At the revPBE level, Ag5NiSn2 (Pmm2) shows an electronic density of states near the Fermi level (within about 0.2 eV) of 0.363 states/eV per atom.
At the vdW-DF-cx level, FeNiC2O6 (R-3) (remark: not the ground state; doubtful: it includes the strain energy of another functional's geometry) shows a ΔHf of -1.3 eV per atom.
According to DFT-r2SCAN, Hf4AlN3 (P63/mmc) has a V/N of 14 Å³ per atom.
As measured, InN (F-43m) has a highest zone-centre phonon of 457 cm⁻¹ (film, Raman scattering). At the WC level, B1 InN (remark: without LO-TO splitting) shows a top zone-centre optical mode of 274 cm^-1.
At the MACE-MPA-0 (machine-learned potential) level, BaHfAl4 (F-43m) (+1% equibiaxial strain in (111)) shows a V/N of 21 Å³ per atom.
At the DFT-PBE level, Pb2TiFeO6 (P4/mmm) shows an electronic density of states near the Fermi level (within about 0.2 eV) of 0.182 states/eV per atom, a spin polarisation of the electronic states near the Fermi level of -53.03 % and a largest local spin magnetic moment μ_spin of 2.696 Bohr magnetons.
According to DFT-PBEsol, TaHfWC3 (Imm2) has an electronic density of states near the Fermi level (within about 0.2 eV) of 0.342 states/eV per atom.
According to DFT-PBEsol, NbMoRuCo (Pmmm) (-0.5% equibiaxial strain in (100)) has a V/N of 14 Å³ per atom.
At the PET-OMAD-S (machine-learned potential) level, In2O (Pn-3m) shows a V/N of 21 Å³ per atom.
According to DFT-PBE, TmFeNiSi3 (I4/mmm) has an a-axis lattice constant of 3.826 Å and a lattice constant c of 24.49 Å.
At the DFT-PBEsol level, VCo4Ni3Si4 (Pm) shows an average distance from the V site to its 13 nearest neighbors of 2.539 Å.
At the PBEsol+D3(BJ) level, Si6GeC5 (P31m) (+3% [11-20] uniaxial strain) shows a harmonic mean of the directional hole effective masses of 0.526 m0.
At the DFT-r2SCAN level, RuNiGe2 (P21) (+1% equibiaxial strain in (010)) (remark: doubtful: it includes the strain energy of another functional's geometry) shows a strain energy of 5.907 meV atom⁻¹.
At the DFT-PBE level, TiSiO4 (Cmmm) (-0.8% equibiaxial strain in (001)) shows an a-axis lattice constant of 6.245 Å, a lattice parameter b of 6.309 Å, a lattice constant c of 2.818 Å, a crystal density of 4.185 g/cm³, an average nearest-neighbor distance of 1.833 Å and a shortest Ti–neighbor distance in the first coordination shell of 1.927 Å.
According to DFT-PBE, TaWCo6 (P-6m2) (-1% uniaxial strain along [0001]) has an electronic density of states near the Fermi level (within about 0.2 eV) of 0.912 states/eV per atom.
According to PBE+D3(BJ), W2MoReS8 (P3m1) (pressurized to 2 GPa) has an a-axis lattice constant of 3.127 Å, a lattice constant c of 23.57 Å, a crystal density of 7.541 g/cm³, an average nearest-neighbor distance of 2.396 Å, a shortest Mo–neighbor distance in the first coordination shell of 2.392 Å and a maximum first-shell Mo–neighbour separation r_max of 2.394 Å.
According to vdW-DF-cx, In5Sb2As3 (C2) has a V/N of 31 Å³ per atom.
According to RPBE, HfPtP2Cl2 (P2/m) has an electronic density of states near the Fermi level (within about 0.2 eV) of 0.262 states/eV per atom.
At the Tersoff (force field) level, zinc-blende SiGe (biaxially strained by +1.5% in the (001) plane, cell otherwise fixed) shows a strain energy of 5.796 meV atom⁻¹ and a mean in-plane stress (negative in compression) of 2.818 GPa.
According to DFT-PBE, MnFe2Ge (R-3m) (+3% equibiaxial strain in (0001)) (remark: doubtful) has a lattice strain Δd/d0 of the (0001) planes of -1.526 %.
In experiments on K0.5Bi0.5TiO3 (alloy, P4mm), the optical gap is 3.01 eV (ceramic, direct, (αhν)^2 plot, UV-visible Tauc plot). At the HSEsol level, KBiTi2O6 (P4/mmm) shows a calculated bandgap of 3.3 eV.
According to PBE+D3(BJ), WMoTe4 (Cm) (pressurized to 3 GPa) has a V/N of 23 Å³ per atom.
According to PET-OMat-S (machine-learned potential), In3AsSb2 (I-4m2) has a V/N of 34 Å³ per atom.
As measured, MoP (P-6m2) has a volume of 14.35 Å³/atom (diffraction). According to DFT-PBEsol, MoP (P-6m2) has a V/N of 14 Å³ per atom.